Computed values

[r²SCAN] B2 NiMn (space group Pm-3m), +1.6% uniaxial strain along [110]: ρ = 7.503 g cm⁻³, mean distance to the closest neighbouring atom = 2.526 Å, d_min(Ni–first shell) = 2.526 Å, longest Ni–X distance (X = first-shell neighbor) = 2.549 Å, strain averaged over the two transverse directions = -0.414 %
[PET-MAD-S 1.6 (machine-learned potential)] CaCo2Si2 (space group I4/mmm), -2.4% biaxial strain in the (001) plane: cell volume per atom = 14.3 Å³ per atom
[PBEsol] monoclinic HgSc₂Se₂Te₂ (space group C2), in the HgGa₂Se₂Te₂ lattice: computed band-gap energy = 0.92 eV
[r²SCAN] chalcopyrite Sb₂SiZn, +1% (100) biaxial strain (remark: without LO-TO splitting): highest optical phonon frequency at Γ = 337 cm-1
[PBEsol] orthorhombic Nb₅Pt₂Ta₃ (space group Amm2), shear strain of +2.4% between the [010] and [100] directions (remark: without LO-TO splitting): highest optical phonon frequency at Γ = 234 cm-1
[r2SCAN+D3(BJ)] delta-gallium selenide (space group P6₃mc): cell volume per atom = 24.6 Å³ per atom; vs lab value: volume = 24.41 Å³/atom (diffraction)
[r²SCAN] hexagonal As₂NiTi₆ (space group P6̄2m): cell volume per atom = 15.5 Å³ per atom
[PBEsol] Mg3PdAl3Ge2 (space group P-62m): heat of formation = -0.38 eV per atom
[rVV10] rhombohedral CF₂Sc₂ (space group R3̄m), +0.75% (0001) biaxial strain: lowest zone-centre optic mode frequency (negative when imaginary) = 164.0 cm-1
[PBEsol] tetragonal Fe₄HfSi₃ (space group P4/mmm): incompressibility = 243 GPa
[r²SCAN] tetragonal CaMgS₂ (space group P4/mmm), +2.4% (001) biaxial strain: cell volume per atom = 21.4 Å³ per atom
[PET-OMAD-S (machine-learned potential)] tetragonal Al₂Ga₂In₃Sb₇ (space group I4̄m2) (remark: without LO-TO splitting): highest optical phonon frequency at Γ = 314 cm-1